hybrid DFT (HSE06) run on Ca2AlTaO6 in Fm-3m, in the Sr2AlTaO6 lattice finished: calculated Eg^dir = 5.130 eV
DFT (r2SCAN) run on MgPb2SnSe4 in C2/m (remark: without LO-TO splitting) finished: highest optical phonon frequency at Γ = 192 1/cm
DFT (r2SCAN) run on C54 titanium disilicide, -2.4% biaxial strain parallel to (001) finished: average volume per atom = 13.4 Å^3/atom [observed: unstrained TiSi2 (Fddd): volume = 14.14 Å³/atom (diffraction)]
DFT (r2SCAN) run on MnFeZn4 in P4/mmm, uniaxial strain ε = +0.8% along [100] finished: total magnetic moment per atom = 1.08 μ_B/atom
CHGNet 0.3.0 (machine-learned potential) run on TiS2 (titanium disulphide) in P42/mnm finished: average volume per atom = 19.4 Å^3/atom [observed: TiS2 (C2/m): volume = 39.12 Å³/atom (diffraction)]
DFT (r2SCAN) run on LiAlTe2O8 in C2/m finished: Te-site bond length averaged over the 4 nearest neighbours = 1.822 Å
DFT (LDA) run on Al3P2As in I-4m2, at 3 GPa finished: calculated bandgap = 1.32 eV
HSE12s run on BaLaCu4 in P6/mmm (remark: doubtful) finished: density of electronic states g(E) within roughly 0.2 eV on either side of the Fermi level = 0.576 states/eV per atom
SevenNet-l3i5 (machine-learned potential) run on CaPt3B2 in P6/mmm finished: E_form = -0.51 eV atom⁻¹
BLYP run on AgTaSe3 in Cmcm, in the AgTaS3 lattice finished: density of electronic states g(E) within roughly 0.2 eV on either side of the Fermi level = 0.093 states/eV per atom
vdW-DF3-opt2 run on HfNbO4 in I-4m2, pressure: 12 GPa finished: density of electronic states g(E) within roughly 0.2 eV on either side of the Fermi level = 0.602 states/eV per atom
MVS run on AuAlS2 in I-42d finished: CBM effective mass = 0.24 m_0
DFT-PBEsol run on ZnTe in F-43m finished: average volume per atom = 27.7 Å^3/atom [observed: volume = 28.22 Å³/atom (diffraction)]
hybrid DFT (HSE06) run on BaAgZn2Ga in Imm2 finished: frequency of the lowest Γ-point optical mode (negative values denote imaginary frequencies) = 37.85 1/cm
DFT-PBEsol run on ScTiNO2 in I212121 finished: hole conductivity effective mass (directional harmonic mean) = 0.850 m_0
DFT (r2SCAN) run on orthorhombic NiGe in Pnma, -0.8% biaxial strain in the (010) plane (remark: without LO-TO splitting) finished: highest optical phonon frequency at Γ = 284 1/cm